kesterite SnZnAg₂Te₄, biaxially strained by +2.25% in the (001) plane | r²SCAN | strain perpendicular to the (001) plane -3.086 %
GaInTe₂ (P3m1, No. 156), biaxially strained by +2.4% in the (0001) plane | HSE06+D3(BJ) | calculated direct gap E_g,dir 0.401 eV | strain-induced change in total energy 8.916 meV per atom | avg. in-plane stress (+ = tension) 1.868 GPa
BiCaO₃ (R3, No. 146) | GGA-PBEsol (remark: doubtful) | electron band mass 5.56 m₀
M-type TaLuO₄ (C2/c, No. 15), biaxially strained by -2.4% in the (001) plane | r²SCAN | static ε_r 17.9 [experimental value: unstrained TaLuO4 (M'-type fergusonite, P2/a, P2/c): static permittivity = 16.2 (ceramic, 300 K, infrared reflectivity fit)]
LaLiOSe (P4/nmm) | MS1 | formation energy -2.59 eV/atom
SnAu₄Mg (F4̄3m, No. 216) | MACE-MPA-0 (machine-learned potential) | Hill-averaged shear modulus G_H 8.35 GPa | aggregate Young's modulus Y (VRH) 24.25 GPa | elastic tensor component C11 88.80 GPa | elastic tensor component C12 82.10 GPa | elastic tensor component C44 15.13 GPa | Poisson's ratio (Voigt–Reuss–Hill average) 0.452
ZnTi₂Ge (I4/mmm, No. 139) | GGA-PBEsol (remark: without LO-TO splitting) | ω_max(Γ) 297 cm⁻¹
La₂Cu₂GeSn (P6̄m2, No. 187) | PET-OMat-S (machine-learned potential) | lowest zone-center optical phonon frequency (negative if imaginary) -30.28 cm⁻¹
W (Pm-3n), +1.5% biaxial strain in the (001) plane | GGA-PBEsol (remark: without LO-TO splitting) | ω_max(Γ) 253 cm⁻¹
NiAl (Pmmn) | PET-OMat-S (machine-learned potential) | volume 12.5 Å3/atom [experimental value: NiAl (Pm-3m): volume = 11.96 Å³/atom (diffraction)]
Pt₂CaSrGe₂Si₄ (Amm2, No. 38) | r2SCAN-L | formation energy -0.55 eV/atom
rhombohedral AlBiO₃ (R3c, No. 161), biaxially strained by +2.4% in the (112̄0) plane | r²SCAN | lowest zone-center optical phonon frequency (negative if imaginary) 56.71 cm⁻¹ | average high-frequency dielectric constant 5.217 | polarization-averaged long-wavelength refractive index 2.284